Formula	Symmetry	Method	V/N [A^3/atom]	experiment
GeMgN4Sr3	Pnna, orthorhombic	r2SCAN meta-GGA	16	volume = 16.37 Å³/atom (diffraction)